DFT results

GaSb in Immm
functional: DFT-PBE
volume: 24.0 Å³/atom

fluorite-type LuH₂ in Fm-3m, -3% (001) biaxial strain
functional: PET-OMat-S (machine-learned potential)
remark: without LO-TO splitting
highest-frequency Γ mode without LO–TO splitting: 1237 cm⁻¹
observed: unstrained LuH2 (Fm-3m): highest zone-centre phonon = 1200 cm⁻¹ (powder, Raman spectroscopy)

ZnCuRh4O8 in F-43m
functional: MS2
DOS within ~0.4 eV of EF: 0.376 states/eV per atom

Ge₂Bi₂Se₂Te₃ in Cm
functional: DFT-PBEsol
average Bi-site bond length (6 nearest neighbors): 3.032 Å

Zn₈Co₅ in I-43m
functional: DFT-PBE
density: 8.156 g/cm3
average distance from each atom to its closest neighbor: 2.504 Å
cell parameter a: 8.732 Å
mean distance between the Co site and its first-shell neighbors: 2.627 Å

TiWN2 in Pmm2
functional: BLYP
E_form: -0.94 eV per atom

CuRu₂ in Fm-3m, using the Al₂Cu cell parameters
functional: DFT-PBEsol
DOS within ~0.2 eV of EF: 1.657 states/eV per atom
average Fermi velocity: 3.240 10⁵ m/s

Sn₂CuAgNi₄ in R-3m, +1.6% [1-100] uniaxial strain
functional: DFT (LDA)
DOS within ~0.2 eV of EF: 0.575 states/eV per atom

BiSbTe₃ in R3m, -0.75% [1-100] uniaxial strain
functional: PET-OMAD-S+D3(BJ) (machine-learned potential)
volume: 30.5 Å³/atom

Fe₂CO in R-3m, ferromagnetic
functional: DFT-PBEsol
remark: doubtful: it includes the strain energy of another functional's geometry
E_form: -0.24 eV per atom

HfO2 in Pca21, -1.5% biaxial strain in the (001) plane
functional: CHGNet 0.3.0 (machine-learned potential)
volume: 11.1 Å³/atom
observed: unstrained HfO2 (P21/c): volume = 11.53 Å³/atom (diffraction)

HfCaO₂ in R3m
functional: MACE-MPA-0 (machine-learned potential)
Hill shear modulus: 18.13 GPa
VRH-averaged elastic modulus E: 50.12 GPa
c11: 149.9 GPa
c12: 132.6 GPa
c13: 19.83 GPa
c33: 82.97 GPa

CoWSi₄ in P4/mmm
functional: DFT-PBE
calculated band gap Eg: 0.00 eV

delta′-NbN in P6₃/mmc, +1% (0001) biaxial strain
functional: PET-OMat-S (machine-learned potential)
ΔE vs. the undeformed cell: 4.385 meV/atom
direction-averaged in-plane stress σip (positive for tension): 6.319 GPa

AuCu2I3 in P3m1
functional: GLLB-SC
CBM effective mass: 0.14 m₀

Mo₂W₂SeTe₇ in P3m1
functional: DFT-PBE
remark: doubtful: it includes the strain energy of another functional's geometry
E_form: -0.22 eV per atom